Simulation summary

RbBi4Se7 in C2/m
functional: HSE06 hybrid DFT
calculated energy band gap: 1.43 eV

MgPd2 in Fd-3m, (111)-oriented surface
functional: r2SCAN meta-GGA
surface energy: 1.26 J/m^2

ScFeGe in P-62m, (11-21) surface
functional: PET-MAD, on structures that it relaxed and DFT didn't
remark: on the FeGe side of (11−21), next to Fe and Sc
energy barrier for CH4(ads) dissociation from a machine learning force field (MLFF), with structures optimised by the same model: 0.44 eV
ETS for CH4 dissociation (relaxed and evaluated with an ML potential): -0.10 eV
machine-learned force field (MLFF) energy of side-by-side CH4 dissociation products at MLFF-optimized geometries: -1.80 eV

ordered Hf0.75Ti0.25C in Pm-3m, (100)-oriented surface, slab: large
functional: r2SCAN meta-GGA
E_ads of CO (r2SCAN): -1.57 eV

Co2PdTe6 in P-31m
functional: r2SCAN+rVV10
shear elastic modulus: 24 GPa
Young's modulus: 63 GPa

PbGa2O4 in Ama2
functional: HSE06 hybrid DFT
formation energy per atom: -1.72 eV per atom

NbCu in Pmmn
functional: r2SCAN+rVV10
theoretical density: 8.67 g/cm^3
energy above the convex hull of competing phases: 139 meV/atom
cohesive energy per atom: 5.33 eV per atom
density of states at the Fermi energy: 0.55 per eV per atom

L21 Fe2NbGa
functional: r2SCAN meta-GGA
net spin moment: 0.00 Bohr magnetons per atom

PbBi2Se4 in R-3m
functional: HSE06 hybrid DFT
calculated minimum direct band gap: 0.71 eV
calculated band gap with SOC: 0.00 eV
experiment: band gap = 0.32 eV

TiNb2C2 in R-3m
functional: r2SCAN meta-GGA
area-averaged γ of the equilibrium crystal shape (ECS): 2.35 J/m^2
dominant facet family's share of the equilibrium crystal shape (ECS) area: 74 %
ECS flatness: 1.03
elongation of the Wulff shape: 1
degree of sphericity of the equilibrium crystal habit: 0.86
formation energy at a particle size of 5 nm: -0.513 eV per atom

CaIr6Si4 in P-6m2
functional: r2SCAN meta-GGA
formation energy per atom: -0.81 eV per atom

ZrGe2 in Cmcm
functional: r2SCAN+rVV10
atomic volume: 18.1 Å³/atom
experiment: volume = 17.78 Å³/atom (diffraction)

Cu2ZnSiTeSe3 in Cm, (221) surface
functional: band alignment (HSE06, as a correction to r2SCAN+rVV10)
remark: a learned potential puts a cut that couldn't be used 0.08 J/m² lower
HER driving force of conduction-band electrons at pH 7 from HSE06: -0.10 eV
E(O₂/H₂O) − EV (HSE06, pH 7): 0.25 eV
limiting overpotential available for splitting neutral water on the most stable crystal face at the HSE06 level: -0.10 eV

CaTi2SnO6 in Amm2
functional: HSE06 hybrid DFT
calculated minimum direct band gap: 2.87 eV

Ba5Ti2W2O15 in P-3m1
functional: r2SCAN meta-GGA
bulk elastic modulus: 132 GPa

Ti3SiN2 in P63/mmc, (10-12)-oriented surface
functional: r2SCAN meta-GGA
surface energy: 2.02 J/m^2

GeS3 in P21/m
functional: r2SCAN+rVV10
formation energy per atom: -0.07 eV per atom

Co3Ir7 in C2/m
functional: r2SCAN meta-GGA
atomic volume: 13.4 Å³/atom

Cd8Zn3IrTe12 in P1
functional: r2SCAN+rVV10
theoretical density: 6.12 g/cm^3
cohesive energy per atom: 2.61 eV per atom

ZnV3O8 in Iba2
functional: r2SCAN+U
shear elastic modulus: 46 GPa
Young's modulus: 122 GPa

YPt5 in P6/mmm, (11-20)-oriented surface
functional: r2SCAN meta-GGA
surface energy: 1.62 J/m^2

La2NiTiO6 in P21/c
functional: r2SCAN+U
bulk elastic modulus: 168 GPa

Sr3NiPtO6 in R-3c, (11-20) surface
functional: r2SCAN meta-GGA
r2SCAN-calculated hydrogen adsorption energy ΔE_H: -0.14 eV
r2SCAN-calculated sulfur adsorption energy ΔE_S: 0.28 eV
E_ads(H) − E_ads(S) (r2SCAN): -0.42 eV

ZnCN2 in I-42d
functional: r2SCAN+rVV10
theoretical density: 3.42 g/cm^3
energy above the convex hull of competing phases: -121 meV/atom
cohesive energy per atom: 4.91 eV per atom